Calculated properties

rev-vdW-DF2 predicts that Sr6IrRh in Amm2 has a density of electronic states g(E) within roughly 0.4 eV on either side of the Fermi level of 0.600 states/eV per atom.
PBEsol gives a Si_Ni^0 center (next to 8 Ni and 2 Si) in YNi11Si in C2/m, No. 12 (26-site supercell) a density of electronic states g(E) within roughly 0.4 eV on either side of the Fermi level of 1.343 states/eV per atom and a largest single-site spin moment (m_max) of 0.000 μB.
HSE06 predicts that AuGa in P6_3/mmc, No. 194 has a density of electronic states g(E) within roughly 0.2 eV on either side of the Fermi level of 0.285 states/eV per atom and a mean carrier speed at the Fermi energy of 12.32 10⁵ m/s.
PET-OMat-S+D3(BJ) (machine-learned potential) predicts that Hf2PtNiSi2 in R3m (remark: without LO-TO splitting) has a highest phonon wavenumber at q = 0 (without LO–TO splitting) of 326 cm-1.
r2SCAN+SOC predicts that the TiGe(001) surface in Cmcm, No. 63 (5.5 Å thick) has a workfunction of 4.06 eV.
r2SCAN predicts that Y3PSe2 in P-3m1, No. 164 has an a of 4.044 angstrom, a length of lattice vector c of 9.996 angstrom, a mass density of 5.346 g/cc, a mean nearest-neighbor separation of 2.829 angstrom and a shortest interatomic distance of 2.781 angstrom.
PBE0 gives Pb substituting for P in ZrP2S6 in P42/m (1 in 8) a calculated occupied-unoccupied gap of 2.105 eV, a net μ_spin per cell of 1 μB and a largest single-site spin moment (m_max) of 0.296 μB.
HSE06 predicts that an O_i^0 center in HgZn2SSe2 in Pm, No. 6 (24-atom host supercell, chemical potentials taken from the elemental phases) (remark: doubtful: it includes the strain energy of another functional's geometry) has an E_form of 0.36 eV.
r2SCAN+rVV10 gives Al substituting for Co in ZrCo4Au in F-43m (1 in 16) a density of electronic states g(E) within roughly 0.4 eV on either side of the Fermi level of 0.872 states/eV per atom, a spin polarization near E_F of -51.70 % and a largest single-site spin moment (m_max) of 1.837 μB.
MACE-MPA-0 (machine-learned potential) gives a Mo_P center in copper selenophosphate (Cu3PSe4) in I-42m, No. 121 (substituted fraction x = 1/5) a ΔE_sub of -0.24 eV.
rVV10 predicts that a free-standing 2D crystal of cobalt(II) hexafluoroantimonate (CoSb2F12) in P-1, No. 2 (2-layer stack) has a largest single-site spin moment (m_max) of 2.646 μB.
r2SCAN+rVV10 predicts that a free-standing 2D crystal of manganese disulfide (MnS2) in R-3m, No. 166 (2-layer stack) has an electron affinity χ of 5.46 eV.
r2SCAN+SOC gives the Sc3CAs(100) surface in Cmcm, No. 63 (7.1 Å thick) a workfunction of 3.16 eV.
mTASK gives MgGaAlS3Se in P1, No. 1 a CBM effective mass of 0.69 m₀.
HSE06 gives the bct tin(101) surface in I4/mmm, No. 139 (12.8 Å thick) (remark: doubtful) a workfunction of 4.04 eV. Experiment gives Sn (I41/amd) a work function of 4.42 eV.
vdW-DF3-opt1 gives the (010) face of zirconia (ZrO2) in C2/m, No. 12 (7.4 Å thick) (remark: doubtful: it includes the strain energy of another functional's geometry) a specific surface energy of 1.57 J/m^2. Experimentally, ZrO2 (amorphous) has a mean surface energy of 0.5 J/m² (surface in air, drop solution calorimetry).
PBEsol predicts that W substituting for Sn in chalcopyrite ZnSnP2 in I-42d (1 in 8) has a net μ_spin per cell of 1.926 μB and a largest single-site spin moment (m_max) of 0.829 μB.
r2SCAN+D3(BJ) gives the ordered Cd0.75Hg0.25S0.5Te0.5(11-20) surface in P3m1, No. 156 (6.5 Å thick) a VBM depth below vacuum of 5.74 eV.
PBEsol gives ordered Ba2NCl0.5I0.5 in C2/m, No. 12 (remark: doubtful: it relaxed to a cell whose proportions differ from the given one's by over 8%) a CBM effective mass of 0.55 m₀.
DD-RSH-CAM predicts that ordered Sn0.25Ge0.75Se2 in C2, No. 5 has a calculated largest E_g near the Fermi energy of 2.976 eV and a calculated occupied-unoccupied gap of 2.976 eV.
PET-OMAD-S (machine-learned potential) gives beta′-TiCu4 a volume per atom of 12.1 Å³ per atom.
r2SCAN predicts that a Ti_Y center in YAg2Si2 in I4/mmm, No. 139 (substituted fraction x = 1/5) has a ΔE_sub of 2.69 eV.
r2SCAN predicts that the Sr2Ca2SbBiO(100) surface in I4mm, No. 107 (9.5 Å thick) has a VBM depth below vacuum of 2.70 eV.
r2SCAN predicts that Hf4CuZn in P4/mcc, No. 124 has a volume per atom of 18.8 Å³ per atom.